| crystal | symmetry | case | theory | remark | result | experimental value |
|---|---|---|---|---|---|---|
| GaHf2O4 | P21/m | - | DFT (r2SCAN) | - | formation enthalpy -3.19 eV/atom | - |
| Al1 C4 N1 Si4 | P3m1 | - | DFT (r2SCAN) | - | shear modulus μ 181 GPa; Young's modulus E 428 GPa | - |
| Ag2MnCO2F6 | P-1 | (1-12) surface | DFT (r2SCAN) | - | surface energy 0.13 J/m^2 | - |
| Hg1 Li1 Na1 O2 | Cccm | - | DFT (r2SCAN) | - | calculated E_g 2.86 eV | - |
| rock salt magnesium telluride | - | - | r²SCAN+rVV10 | - | crystallographic density D_x 4.85 g/cc; E_hull (compound itself excluded from the hull) 36 meV atom⁻¹; cohesive energy of the solid 3.15 eV/atom | MgTe (phase not stated): cohesive energy = 571 kJ/mol, or 2.96 eV per atom (heats of formation); MgTe (wurtzite, P63mc): density = 3.85 g/cm³ |
| C2 Co1 Y1(100) surface | Amm2 | no spin | DFT (r2SCAN) | - | surface energy 1.98 J/m^2 | - |
| Ge3 Pb1 Se4 | Pm-3m | - | r²SCAN+rVV10 | - | crystallographic density D_x 6.42 g/cc; E_hull (compound itself excluded from the hull) 129 meV atom⁻¹; cohesive energy of the solid 3.48 eV/atom; total DOS at the Fermi energy 0.02 per eV per atom | - |
| Co3NiPt5 | I4mm | - | DFT (r2SCAN) | - | K_0 230 GPa | - |
| Au4 Mo1 Te4 | P1 | - | r²SCAN+rVV10 | - | crystallographic density D_x 10.83 g/cc; E_hull (compound itself excluded from the hull) 75 meV atom⁻¹; cohesive energy of the solid 3.54 eV/atom; total DOS at the Fermi energy 0.26 per eV per atom | - |
| Au1 Ni2 Pd2 | P-3 | - | DFT (r2SCAN) | the magnetic order is undecided | maximum local magnetic moment 0.86 Bohr magnetons; saturation magnetization 0.31 T; abs((N_↑ − N_↓)/(N_↑ + N_↓)) at E_F 53 %; ferromagnetic stabilization energy relative to the lowest competing magnetic order 1 meV per magnetic atom | - |
| SbTeI | C2/m | - | r²SCAN+rVV10 | - | atomic volume 35.7 Å³ per atom | volume = 34.63 Å³/atom (diffraction) |
| Ni2·H2O | Pma2 | - | r²SCAN+rVV10 | - | crystallographic density D_x 5.22 g/cc; E_hull (compound itself excluded from the hull) 219 meV atom⁻¹; cohesive energy of the solid 3.89 eV/atom; total DOS at the Fermi energy 0.47 per eV per atom | - |